{"compound": "ZnMg2Se2S", "space_group": "No. 36", "method": "HSE06", "calculated least direct gap [eV]": 3.54, "calculated band gap with spin-orbit coupling [eV]": 3.45}
{"compound": "ZrSiO4", "space_group": "No. 141", "method": "HSE06", "calculated least direct gap [eV]": 6.73}
{"compound": "Ca2SrO3", "space_group": "No. 71", "method": "HSE06", "calculated least direct gap [eV]": 5.16, "calculated band gap with spin-orbit coupling [eV]": 5.05}
{"compound": "ordered Mg0.75Zn0.25Te", "space_group": "No. 215", "method": "HSE06", "calculated least direct gap [eV]": 2.77}
{"compound": "Al2CaO4", "space_group": "No. 11", "method": "r²SCAN", "calculated least direct gap [eV]": 5.88}
{"compound": "ZnTe", "method": "HSE06", "calculated least direct gap [eV]": 2.32, "experimental value": "band gap 2.39 eV (2 K)"}
{"compound": "RaGeS3", "space_group": "No. 14", "method": "HSE06", "calculated least direct gap [eV]": 3.57}
{"compound": "eulytite-type Bi4Ge3O12", "method": "HSE06", "calculated least direct gap [eV]": 4.99, "calculated band gap with spin-orbit coupling [eV]": 4.47, "experimental value": "band gap 4.1 eV (eulytite, 298 K, approximate value)"}
{"compound": "TaMg2N3", "space_group": "No. 36", "method": "HSE06", "calculated least direct gap [eV]": 4.33, "calculated band gap with spin-orbit coupling [eV]": 4.14}
{"compound": "RbTaO3", "space_group": "Pm-3m", "method": "r²SCAN", "calculated least direct gap [eV]": 2.99}
{"compound": "ZnCd2S3", "space_group": "No. 44", "method": "HSE06", "calculated least direct gap [eV]": 2.37, "calculated band gap with spin-orbit coupling [eV]": 2.35}
{"compound": "Sr3TeO6", "space_group": "No. 14", "method": "HSE06", "calculated least direct gap [eV]": 5.33, "calculated band gap with spin-orbit coupling [eV]": 5.15}
{"compound": "rock-salt LaN", "method": "r²SCAN", "calculated least direct gap [eV]": 0.20, "calculated band gap with spin-orbit coupling [eV]": 0.12}
{"compound": "SiTe", "space_group": "No. 36", "method": "HSE06", "calculated least direct gap [eV]": 1.08, "calculated band gap with spin-orbit coupling [eV]": 0.92, "experimental value": "SiTe (amorphous): optical gap 1.24 eV (mobility edge to mobility edge transition, pump-probe reflectivity)"}
{"compound": "ZnIn2GeN4", "space_group": "I-42m", "method": "HSE06", "calculated least direct gap [eV]": 1.54, "calculated band gap with spin-orbit coupling [eV]": 1.53}
{"compound": "double perovskite Ba2ScTaO6", "space_group": "Fm-3m", "method": "r²SCAN", "calculated least direct gap [eV]": 3.63, "experimental value": "band gap 4.66 eV (powder, diffuse reflectance)"}
{"compound": "chalcopyrite BeGeAs2", "method": "HSE06", "calculated least direct gap [eV]": 1.71}
{"compound": "monazite-type CaSO4", "space_group": "P21/c", "method": "HSE06", "calculated least direct gap [eV]": 8.32}
{"compound": "AlZnAsS", "space_group": "No. 31", "method": "HSE06", "calculated least direct gap [eV]": 2.59}
{"compound": "AlCa3As3", "space_group": "No. 62", "method": "HSE06", "calculated least direct gap [eV]": 1.35, "calculated band gap with spin-orbit coupling [eV]": 1.26}
{"compound": "NASICON-type AgHf2P3O12", "method": "HSE06", "calculated least direct gap [eV]": 5.77, "calculated band gap with spin-orbit coupling [eV]": 5.70}
{"compound": "CaMg5As4", "space_group": "P-3m1", "method": "HSE06", "calculated least direct gap [eV]": 1.99}
{"compound": "perovskite WLaN3", "method": "HSE06", "calculated least direct gap [eV]": 2.27, "experimental value": "smallest direct gap 2.2 eV (powder)"}